First-principles data

vdW-DF2 predicts that NiLa3O [Pm-3m] (remark: without LO-TO splitting) has a top zone-centre optical mode of 350 cm⁻¹. rVV10 gives BiSb3S6 [Pm] (remark: without LO-TO splitting) a top zone-centre optical mode of 272 cm⁻¹. GGA-PBEsol gives CdHg4S3Te2 [R3m] (constrained to the MgHg4S3Te2 lattice) (remark: without LO-TO splitting) a top zone-centre optical mode of 273 cm⁻¹. GGA-PBEsol gives MgLaGe2 [P4/mmm] (constrained to the MgLaSn2 lattice) (remark: without LO-TO splitting) a top zone-centre optical mode of 179 cm⁻¹. HSE12s predicts that Rh2ZnGa [P4/mmm] (remark: without LO-TO splitting) has a top zone-centre optical mode of 241 cm⁻¹. In experiments on unstrained MnSi (P213), the highest zone-centre phonon is 452 cm⁻¹ (single crystal, 17 K, Raman scattering). PET-OMat-S (machine-learned potential) gives B20 MnSi [P213] (+2.25% biaxial strain in the (001) plane, other dimensions held) (remark: without LO-TO splitting) a top zone-centre optical mode of 431 cm⁻¹. HSE predicts that AuAlO2 [Pna21] (remark: without LO-TO splitting) has a top zone-centre optical mode of 889 cm⁻¹. When unstrained CdTe (F-43m) is measured, the highest zone-centre phonon is 141 cm⁻¹ (Raman scattering). DFT-LDA gives wurtzite CdTe [P63mc] (sheared by +3% between the [11-20] and [1-100] axes) (remark: without LO-TO splitting) a top zone-centre optical mode of 159 cm⁻¹. GGA-PBEsol gives B2 AuMg [Pm-3m] ((001) plane strained biaxially by +2.25%) (remark: without LO-TO splitting) a top zone-centre optical mode of 201 cm⁻¹. r²SCAN predicts that Ta3Cr [P4/mmm] (remark: without LO-TO splitting) has a top zone-centre optical mode of 210 cm⁻¹. r²SCAN predicts that BeZn5S4Se2 [P3m1] (remark: without LO-TO splitting) has a top zone-centre optical mode of 587 cm⁻¹. GGA-PBEsol predicts that BaSrCa2O2Te2 [P3m1] ((0001) plane strained biaxially by +2.4%) (remark: without LO-TO splitting) has a top zone-centre optical mode of 546 cm⁻¹. r²SCAN gives SrCr2C2 [I4/mmm] ((001) plane strained biaxially by +1%, remaining dimensions unchanged) (remark: without LO-TO splitting) a top zone-centre optical mode of 563 cm⁻¹. r²SCAN predicts that ordered AuTe0.5S0.5 [Cmc21] (remark: doubtful: it relaxed to a cell whose proportions differ from the given one's by over 8%; without LO-TO splitting) has a top zone-centre optical mode of 282 cm⁻¹. GGA-PBEsol gives HfNb2Mo [Immm] (remark: without LO-TO splitting) a top zone-centre optical mode of 202 cm⁻¹. r²SCAN gives In3GaAs3Sb [Pmm2] (constrained to the In3GaP3Sb lattice) (remark: without LO-TO splitting) a top zone-centre optical mode of 266 cm⁻¹. r²SCAN gives MgCdHg4Te6 [P3m1] ((0001) plane strained biaxially by +1%) (remark: without LO-TO splitting) a top zone-centre optical mode of 252 cm⁻¹. Experiment gives unstrained CdGeAs2 (I-42d) a highest zone-centre phonon of 273.7 cm⁻¹ (room-temperature micro-Raman). PET-OMAD-S (machine-learned potential) predicts that chalcopyrite CdGeAs2 (sheared by +2.4% between the [001] and [110] axes) (remark: without LO-TO splitting) has a top zone-centre optical mode of 259 cm⁻¹. GGA-PBEsol gives LaAlTe2 [Pm] (ε_[001] = -1.2%, uniaxial) (remark: without LO-TO splitting) a top zone-centre optical mode of 283 cm⁻¹. GGA-PBEsol gives Mg4HgSSe4 [R3m] (remark: without LO-TO splitting) a top zone-centre optical mode of 358 cm⁻¹. GGA-PBEsol predicts that SrLaAg2As2 [P-3m1] (remark: without LO-TO splitting) has a top zone-centre optical mode of 198 cm⁻¹. GGA-PBEsol gives BaTiAs2 [P63/mmc] (remark: without LO-TO splitting) a top zone-centre optical mode of 253 cm⁻¹. GGA-PBEsol gives ordered InP0.5As0.5 [R3m] (remark: without LO-TO splitting) a top zone-centre optical mode of 318 cm⁻¹. r²SCAN predicts that Cs2ThCl4IBr [Cm] (remark: without LO-TO splitting) has a top zone-centre optical mode of 283 cm⁻¹.